Calculated properties

- tetragonal LaIrPtGa2 (P4/nmm): r²SCAN quadrupole coupling size (Ir) 463 MHz, highest NQR line (Ir) 232 MHz, field gradient Vzz (Pt) -7.75 ×10²¹ V/m², field gradient's asymmetry (Pt) 0.00
- monoclinic FeNi3 (C2/m): r²SCAN + SOC magnetic anisotropy constant 0.18 MJ/m³, magnetic anisotropy energy 0.012 meV per magnetic atom, magnetic anisotropy field 0.33 T, magnetic hardness parameter 0.35, bound on the energy product 272 kJ/m³ [measured: FeNi3 (Pm-3m): magnetic anisotropy constant = -0.0025 MJ/m³ (K1, slowly cooled, atomically ordered)]
- tetragonal C16H20Fe4MoN4O20 (I-42m): HSE06 calculated least direct gap 0.44 eV
- orthorhombic Sr2Pt2Ag (Immm): r²SCAN field gradient Vzz (Pt) 29.8 ×10²¹ V/m², field gradient's asymmetry (Pt) 0.94
- BaAg2MgV2O8 (P-3), F on O's site, site 2d at 1/3 2/3 0.98, in equilibrium with the phases into which the crystal would decompose: r²SCAN with HSE06 band edges (remark: further charges may be stable) formation energy with Fermi level at valence band top (charge +1) -0.92 eV
- Sr2Ir3Ge (R-3m), 193Ir Mössbauer spectrum: r²SCAN quadrupole splitting (Ir) -2.92 mm/s, field gradient Vzz (Ir) -18.8 ×10²¹ V/m², field gradient's asymmetry (Ir) 0.20
- SrCaSn2Te4 (P2/m): r²SCAN + SOC undoped Seebeck coefficient (600 K) -28 μV/K
- perovskite SrTaO2N (I4/mcm): HSE06 + SOC undoped Seebeck coefficient with scattering by density of states (900 K) 65 μV/K
- PdSn4 contact on Si(001): r²SCAN interface energy 0.49 J/m²
- tetragonal Ti3Nb2In (P4/mmm): r²SCAN + SOC magnetic anisotropy constant -0.30 MJ/m³, magnetic anisotropy energy -0.067 meV per magnetic atom
- rhombohedral Ta2Mn3Ni (R-3m): r²SCAN + SOC orbital moments (spins along [0.06 −0.06 1], Ta) -0.006 μB, orbital moments (spins along [0.06 −0.06 1], Mn) -0.007 μB, orbital moments (spins along [1 −1 −0.03], Ta) 0.001 μB, orbital moments (spins along [1 −1 −0.03], Mn) 0.006 μB
- monoclinic PbCu2O2 (C2/c), based on the r2SCAN crystal structure: G0W0 from r²SCAN, plus r²SCAN's shift by spin-orbit coupling calculated band gap 1.43 eV [measured: band gap = 1.7 eV (powder, optical measurement)]
- Ti2O(PO4)2 (P-1), Nb on Ti's site, site 2i at 0.28 0.77 0.15, in the growth that favours it most: r²SCAN with HSE06 band edges (remark: further charges may be stable) formation energy with Fermi level at valence band top (charge +1) -3.17 eV, formation energy with Fermi level at valence band top (charge 0) 0.87 eV, formation energy with Fermi level at valence band top (charge -1) 6.57 eV
- interface between a-Al0.9Ga0.1O1.5 and GaN: r²SCAN (remark: a learned potential made the glass) insulator density 3.172 g/cm³, insulator's optical permittivity 2.747
- Sn3SeS2 (Immm): r²SCAN+rVV10 field gradient's asymmetry (Se) 0.09, field gradient's asymmetry (S) 0.14
- monoclinic ordered In0.25Al0.75N (Cm): r²SCAN (remark: signs depend on the cell's orientation) Pockels coefficient (r13) 0.92 pm/V, Pockels coefficient (r51) 0.85 pm/V, Pockels coefficient (r11) 0.72 pm/V, Pockels coefficient (r21) -0.67 pm/V, Pockels coefficient (r53) 0.57 pm/V, Pockels coefficient (r33) -0.48 pm/V
- EuC2 (C2/c): r²SCAN+U Curie Weiss temperature 34 K [measured: EuC2 (phase not stated): Curie-Weiss temperature = 14 K]
- tetragonal Co2Pd9Au (P4/mmm): r²SCAN quadrupole coupling size (Au) 29.2 MHz, highest NQR line (Au) 14.6 MHz
- monoclinic C9H9Br2CuN2 (C2/m), holes: r²SCAN + SOC (remark: The undoped crystal's own electrons and holes change the coefficient by 10 μV/K or more up to 10¹⁹ per cm³ at 300 K, up to 10²¹ at 600 K and up to 10²¹ at 900 K, and the second set's often at heavier doping and lower temperature too. Those values, of which some even have their sign reversed, hang on the gap, and on giving electrons and holes the same relaxation time. r2SCAN usually makes a gap too narrow. HSE06 gives these bands a gap of 1.20 eV; The holes are so heavy that they may hop rather than move in bands, which the calculation assumes) Seebeck coefficient at 300 K (doping 1e+18 per cm³) -220 μV/K
- orthorhombic Mg2RuIrP2 (Ibam), 193Ir Mössbauer parameters: r²SCAN quadrupole splitting (Ir) 0.79 mm/s, field gradient Vzz (Ir) 5.02 ×10²¹ V/m², field gradient's asymmetry (Ir) 0.36
- rhombohedral K6OBr3 (R-3c): r²SCAN+rVV10 net moment 0.00 μB per atom
- monoclinic Ni2Rh4IrPt2 (C2/m): r²SCAN + SOC magnetic anisotropy constant 2.37 MJ/m³, magnetic anisotropy energy 0.30 meV per magnetic atom, magnetic anisotropy field 13 T, magnetic hardness parameter 3.87, bound on the energy product 40 kJ/m³
- orthorhombic Cu5AuZnGa2 (Cmc2_1): r²SCAN field gradient Vzz (Au) -11.8 ×10²¹ V/m², field gradient's asymmetry (Au) 0.95, quadrupole coupling size (Au) 157 MHz, highest NQR line (Au) 89.4 MHz
- orthorhombic BaCa2IrO5 (Immm), 193Ir Mössbauer parameters: r²SCAN quadrupole splitting (Ir) 2.10 mm/s, field gradient Vzz (Ir) 13.6 ×10²¹ V/m², field gradient's asymmetry (Ir) 0.13